Calculated properties

Q: What does GGA-PBE give for the (11-20) surface of AlBN2 (space group R3m) (4.3 Å film)?
A: The ionization energy is 4.79 eV.

Task: estimate the DFT-LDA result for wurtzite boron monophosphide (11$\bar{2}$0) (space group #186) (t$_{film}$ = 6.3 Å).
Answer: ionization energy 5.81 eV

Q: What does GGA-PBEsol give for the (001) surface of BaAg2TiSe4 (space group I222) (8.4 Å film)?
A: The ionization energy is 5.46 eV.

Q: What does r2SCAN+rVV10 give for a sheet of ordered W$_{0.5}$Mo$_{0.5}$S$_{2}$ (space group #59) (2-layer stack)?
A: The ionization energy is 5.60 eV.

Q: What does WC give for baddeleyite-type titania (001) (t$_{film}$ = 10.0 Å)?
A: The ionization energy is 7.55 eV.
As measured, TiO2 (P42/mnm) has an ionisation energy of 7.57 eV (single crystal, (001) face, UPS work function plus XPS valence-band edge).

Q: What does GGA-PBE give for a neutral Ge-on-S antisite in a sheet of GeS$_{2}$ (germanium(IV) sulfide) (36-atom host supercell) (remark: doubtful)?
A: The ionization energy is 5.67 eV.

Q: What does HSE06@PBE give for a (111) film of CaCl$_{2}$ (calcium dichloride) (film thickness ~8 Å)?
A: The ionization energy is 8.31 eV.

Q: What does GGA-PBEsol give for the (11-20) surface of Cd3Zn2S3Se2 (space group R3m) (8.1 Å film)?
A: The ionization energy is 5.87 eV.

Task: estimate the PBE+D3(BJ) result for a sheet of BiSbSe3 (space group R3m) (2 layers) (remark: doubtful).
Answer: ionization energy 5.33 eV

Task: estimate the r²SCAN result for the (010) surface of δ-CsPbI3 (space group Pnma) (7.1 Å film).
Answer: ionization energy 6.09 eV
As measured, CsPbI3 (orthorhombic perovskite, Pnma) has an ionisation energy of 6.25 eV (film, UPS with fitted band onset).

Q: What does PBE+D3 give for a (0001)-oriented surface of InGaO$_{3}$ (indium gallium oxide) (space group #148) (t$_{film}$ = 18.6 Å)?
A: The ionization energy is 6.01 eV.

Q: What does PBE+D3(BJ) give for a sheet of 1T-tin(IV) selenide (2-layer stack)?
A: The ionization energy is 5.93 eV.

Task: estimate the HSE06@PBE result for β-trisilicon tetranitride (0001) (t$_{film}$ = 4.4 Å).
Answer: ionization energy 6.74 eV

Task: estimate the HSE result for a sheet of Bi5SbTe2Se7.
Answer: ionization energy 6.11 eV

Task: estimate the PBEsol+D3(BJ) result for a sheet of SnSSe (space group P21/m) (2 layers).
Answer: ionization energy 5.94 eV

Task: estimate the r²SCAN result for a neutral Hf vacancy in a sheet of ZrHf$_{2}$S$_{4}$Te$_{2}$ (36-atom host supercell).
Answer: ionization energy 6.05 eV